Experiment gives YVO4 (I41/a) a highest zone-centre phonon of 828 cm⁻¹ (Raman scattering). At the SevenNet-0 (machine-learned potential) level, scheelite-type yttrium orthovanadate (remark: without LO-TO splitting) shows a highest-frequency Γ mode without LO–TO splitting of 788 cm^-1.
According to PBEsol, Mg2Zn2STe3 (Pmm2) (lattice parameters set to Mg2Cd2STe3 values) (remark: without LO-TO splitting) has a highest-frequency Γ mode without LO–TO splitting of 293 cm^-1.
At the SevenNet-0 (machine-learned potential) level, CsCd2GaSe4 (I-42m) shows a θD from elastic constants of 145.8 K.
At the r²SCAN level, AgCuTlInSe4 (I-4) shows a lowest zone-centre optic mode frequency (negative when imaginary) of 35.95 cm^-1.
At the HSE06+D3(BJ) level, HgTlF6 (P-1) shows a calculated Eg of 0.00 eV.
According to HSE06+D3(BJ), AuNO2F6 (P2/m) (under an applied pressure of 1.5 GPa) has a lowest zone-centre optic mode frequency (negative when imaginary) of 50.46 cm^-1.
According to r²SCAN, Zr5SiN8 (R-3m) (remark: doubtful: the cell and its end members may not have kept one structure) has a ΔE_mix vs. Fd-3m Si3N4 and Fd-3m Zr3N4 of 183.5 meV per atom.
At the PET-MAD-S 1.6 (machine-learned potential) level, Rb2NaCaF6 (Fm-3m) (under an applied pressure of 6 GPa) shows an atomic volume of 15.3 Å3/atom.
According to PBEsol, Cu6MgAl (Fm-3m) (remark: without LO-TO splitting) has a highest-frequency Γ mode without LO–TO splitting of 335 cm^-1.
According to PBEsol, HfTiSi (P4/nmm) has a density of electronic states g(E) within roughly 0.2 eV on either side of the Fermi level of 0.817 states/eV per atom, a G_Hill of 70.82 GPa, an aggregate Young's modulus Y (VRH) of 183.2 GPa, a C11 of 188.2 GPa, a C12 of 141.1 GPa and a C13 of 92.05 GPa.
According to BEEF-vdW, φ-AgIn2 (under an applied pressure of 2 GPa) has a density of electronic states g(E) within roughly 0.2 eV on either side of the Fermi level of 0.420 states/eV per atom.
According to r2SCAN+D3(BJ), Mo3S4SeTe (Cm) has a formation energy of -0.88 eV atom⁻¹.
Experiment gives CdS (phase not stated) a band gap of 2.42 eV (direct, bulk). At the HSE06 level, cadmium sulphide (Pmmn) shows a calculated Eg of 2.21 eV.
At the PET-OMat-S (machine-learned potential) level, W2IrNi (Pmm2) (remark: without LO-TO splitting) shows a highest-frequency Γ mode without LO–TO splitting of 214 cm^-1.
At the r2SCAN+D3(BJ)-ATM level, MgBi2O4 (C2/m) shows a formation energy of -1.75 eV atom⁻¹.
According to PBEsol, La4Se3O (Pm-3m) has an atomic volume of 25.1 Å3/atom.